Computed values

Compound; Space group; Method; Remark; Formation energy [eV per atom]; experiment
orthorhombic Mo₂NbTa; No. 35; PBE; doubtful: it includes the strain energy of another functional's geometry; -0.1; -
tetragonal AlPb₂; No. 139; PET-OMat-S (machine-learned potential); -; 0.2; -
β-silicon nitride; No. 176; r²SCAN+D4; -; -1.4; formation enthalpy -828 kJ/mol (powder, 298.15 K, fluorine combustion calorimetry)
rhombohedral AuPt; No. 166; PBE; -; 0.0; -
cubic Ga₄Sb₃P; No. 215; r²SCAN+D3(BJ); -; -0.2; -
trigonal GaInSe₂Te; No. 156; PBEsol+D3(BJ); doubtful: it includes the strain energy of another functional's geometry; -0.3; -
monoclinic Pt₄GeSi₃; No. 6; PBE; doubtful: it includes the strain energy of another functional's geometry; -0.6; -
tetragonal Al₃W; No. 139; SevenNet-0 (machine-learned potential); -; -0.2; -